Experiment gives unstrained TlPd3 (D023, I4/mmm) a = 4.117, c = 15.274 Å. When ZrAl3-type TlPd3 in I4/mmm ((110) biaxial strain, ε = +0.5%) is calculated with DFT-PBEsol, the unit cell dimension a is 4.100 Å, the c is 15.41 Å, the mass per unit volume is 13.43 g/cm³, the average nearest-neighbor distance ⟨dNN⟩ is 2.808 Å, the shortest bond length from Pd to its first coordination sphere is 2.804 Å and the longest Pd–X distance (X = first-shell neighbor) is 2.915 Å.
We ran DFT-PBE on ZrSi3O8 in R3m (pressure: 1.5 GPa) and found that its unit cell dimension a is 5.440 Å, its c is 28.03 Å, its mass per unit volume is 2.104 g/cm³, its average nearest-neighbor distance ⟨dNN⟩ is 1.642 Å, its shortest bond length from Si to its first coordination sphere is 1.602 Å and its longest Si–X distance (X = first-shell neighbor) is 1.648 Å.
When L10 NiPt in P4/mmm is calculated with DFT-PBEsol, the unit cell dimension a is 2.678 Å, the c is 3.575 Å, the mass per unit volume is 16.43 g/cm³ and the average nearest-neighbor distance ⟨dNN⟩ is 2.604 Å.
We ran DFT-PBEsol on MoWO6 in P4mm ((001) biaxial strain, ε = -2%) and found that its unit cell dimension a is 5.198 Å, its c is 4.055 Å, its mass per unit volume is 5.695 g/cm³, its average nearest-neighbor distance ⟨dNN⟩ is 1.798 Å, its shortest bond length from O to its first coordination sphere is 1.709 Å and its longest O–X distance (X = first-shell neighbor) is 1.877 Å.
We ran DFT-PBEsol on BaCaAu2Si2 in Pmm2 (-3% uniaxial strain along [001]) and found that its unit cell dimension a is 4.285 Å, its b-axis length is 4.674 Å, its c is 7.215 Å, its mass per unit volume is 7.210 g/cm³, its average nearest-neighbor distance ⟨dNN⟩ is 2.708 Å and its shortest bond length from Ca to its first coordination sphere is 3.281 Å.
We ran DFT-PBEsol on GaAlO3 in R3c ((11-20) biaxial strain, ε = -2%) and found that its unit cell dimension a is 4.834 Å, its c is 12.94 Å, its mass per unit volume is 5.415 g/cm³, its average nearest-neighbor distance ⟨dNN⟩ is 1.865 Å, its shortest bond length from Ga to its first coordination sphere is 1.889 Å and its longest Ga–X distance (X = first-shell neighbor) is 2.107 Å.
We ran DFT-PBEsol on ZnGeN2 in R3m (at 12 GPa) and found that its unit cell dimension a is 3.121 Å, its c is 15.44 Å, its mass per unit volume is 6.351 g/cm³, its average nearest-neighbor distance ⟨dNN⟩ is 1.850 Å, its shortest bond length from Zn to its first coordination sphere is 1.918 Å and its longest Zn–X distance (X = first-shell neighbor) is 2.012 Å.
We ran DFT-PBE on an isolated sheet of Ta2PdS3Se3 (uniaxial ΔL/L0 = +1.2% along the in-plane direction orthogonal to a shortest lattice vector) and found that its unit cell dimension a is 3.327 Å, its b-axis length is 18.91 Å, its average nearest-neighbor distance ⟨dNN⟩ is 2.466 Å, its geometric thickness (center to center of the outermost atoms) is 3.747 Å, its shortest bond length from Se to its first coordination sphere is 2.482 Å and its longest Se–X distance (X = first-shell neighbor) is 3.330 Å.
When Ti2NbHfO8 in Pmmm is calculated with DFT-r2SCAN, the unit cell dimension a is 3.063 Å, the b-axis length is 6.620 Å, the c is 6.713 Å, the mass per unit volume is 6.040 g/cm³ and the average nearest-neighbor distance ⟨dNN⟩ is 2.002 Å.
When In2Ga5As2Sb5 in Cm (-1% biaxial strain in the (100) plane) is calculated with DFT-PBEsol, the unit cell dimension a is 18.84 Å, the b-axis length is 4.273 Å, the c is 10.47 Å, the mass per unit volume is 5.666 g/cm³, the average nearest-neighbor distance ⟨dNN⟩ is 2.574 Å and the shortest bond length from Ga to its first coordination sphere is 2.458 Å.
We ran PBE+D3(BJ) on Mo2WTaSe8 in Pmm2 and found that its unit cell dimension a is 3.318 Å, its b-axis length is 12.62 Å, its c is 5.754 Å, its mass per unit volume is 8.189 g/cm³, its average nearest-neighbor distance ⟨dNN⟩ is 2.541 Å and its shortest bond length from Ta to its first coordination sphere is 2.565 Å.
When Nb2W in P-3m1 ((0001) biaxial strain, ε = -0.5%) is calculated with DFT-PBE, the unit cell dimension a is 4.578 Å, the c is 2.853 Å, the mass per unit volume is 11.85 g/cm³, the average nearest-neighbor distance ⟨dNN⟩ is 2.809 Å, the shortest bond length from Nb to its first coordination sphere is 2.809 Å and the longest Nb–X distance (X = first-shell neighbor) is 2.853 Å.
We ran DFT-PBE on AgRbGeF6 in P3m1 and found that its unit cell dimension a is 5.770 Å, its c is 5.353 Å, its mass per unit volume is 4.088 g/cm³, its average nearest-neighbor distance ⟨dNN⟩ is 2.030 Å, its shortest bond length from Ge to its first coordination sphere is 1.831 Å and its longest Ge–X distance (X = first-shell neighbor) is 1.845 Å.
When RbO3Br (R3m) is measured, a = 6.218, c = 8.099 Å (298 K, X-ray powder diffraction). When RbO3Br in R3m is calculated with DFT-PBE, the unit cell dimension a is 6.291 Å, the mass per unit volume is 3.571 g/cm³ and the average nearest-neighbor distance ⟨dNN⟩ is 1.968 Å.
We ran DFT-PBEsol on NbTaK2O6 in Pm and found that its unit cell dimension a is 4.006 Å, its b-axis length is 3.980 Å, its c is 7.995 Å, its mass per unit volume is 5.837 g/cm³, its average nearest-neighbor distance ⟨dNN⟩ is 2.106 Å and its β (conventional cell) is 90.05 degrees.
In experiments on CoMnGe (hexagonal Ni2In-type, P63/mmc), a = 4.087, c = 5.316 Å (X-ray diffraction). We ran DFT-PBE on hexagonal CoMnGe ((0001) biaxial strain, ε = +1.6%) and found that its unit cell dimension a is 4.145 Å, its c is 5.082 Å, its mass per unit volume is 8.189 g/cm³, its average nearest-neighbor distance ⟨dNN⟩ is 2.443 Å, its shortest bond length from Mn to its first coordination sphere is 2.541 Å and its longest Mn–X distance (X = first-shell neighbor) is 2.710 Å.
When Au2Ag3In5Sn2 in Cm (-1% biaxial strain in the (001) plane) is calculated with DFT-PBEsol, the unit cell dimension a is 10.18 Å, the b-axis length is 4.478 Å, the c is 12.03 Å, the mass per unit volume is 9.787 g/cm³, the average nearest-neighbor distance ⟨dNN⟩ is 2.896 Å and the shortest bond length from Sn to its first coordination sphere is 2.866 Å.
In experiments on Al3AuLa (I4mm) at ambient pressure, a = 4.366 Å (295 K). When Al3AuLa in I4mm (pressure: 1.5 GPa) is calculated with DFT-PBEsol, the unit cell dimension a is 4.315 Å, the c is 10.81 Å, the mass per unit volume is 6.880 g/cm³, the average nearest-neighbor distance ⟨dNN⟩ is 2.645 Å, the shortest bond length from La to its first coordination sphere is 3.209 Å and the longest La–X distance (X = first-shell neighbor) is 3.925 Å.
We ran DFT-PBE on MgBa2Br6 in P-3m1 and found that its unit cell dimension a is 5.497 Å, its c is 12.13 Å, its mass per unit volume is 4.074 g/cm³ and its average nearest-neighbor distance ⟨dNN⟩ is 3.036 Å.
When SnGe2Se3 in P-3m1 (+1% biaxial strain in the (0001) plane) is calculated with DFT-PBEsol, the unit cell dimension a is 4.059 Å, the c is 9.795 Å, the mass per unit volume is 5.950 g/cm³, the average nearest-neighbor distance ⟨dNN⟩ is 2.834 Å, the shortest bond length from Sn to its first coordination sphere is 2.953 Å and the longest Sn–X distance (X = first-shell neighbor) is 2.953 Å.
We ran DFT-PBE on SnGe5Se2Te4 in Cm (+1% uniaxial strain parallel to [001]) and found that its unit cell dimension a is 14.04 Å, its b-axis length is 4.186 Å, its c is 12.21 Å, its mass per unit volume is 5.760 g/cm³, its average nearest-neighbor distance ⟨dNN⟩ is 2.763 Å and its shortest bond length from Sn to its first coordination sphere is 2.843 Å.
As measured, La4Ti3O12 (R-3) has a = 5.561, c = 26.24 Å (neutron powder diffraction refinement). We ran DFT-PBE on La4Ti3O12 in R-3 and found that its unit cell dimension a is 5.597 Å, its c is 26.38 Å, its mass per unit volume is 6.203 g/cm³ and its average nearest-neighbor distance ⟨dNN⟩ is 2.029 Å.
We ran DFT-PBE on La2FeTiO6 in P4/mmm (at 3 GPa) and found that its unit cell dimension a is 5.559 Å, its c is 3.891 Å, its mass per unit volume is 6.595 g/cm³, its average nearest-neighbor distance ⟨dNN⟩ is 2.101 Å, its shortest bond length from Fe to its first coordination sphere is 1.945 Å and its longest Fe–X distance (X = first-shell neighbor) is 2.002 Å.
We ran DFT-PBEsol on Ni2CoFe in Pmm2 ((010) biaxial strain, ε = +2.4%) and found that its unit cell dimension a is 3.557 Å, its b-axis length is 3.408 Å, its c is 10.67 Å, its mass per unit volume is 8.940 g/cm³, its average nearest-neighbor distance ⟨dNN⟩ is 2.453 Å and its shortest bond length from Co to its first coordination sphere is 2.445 Å.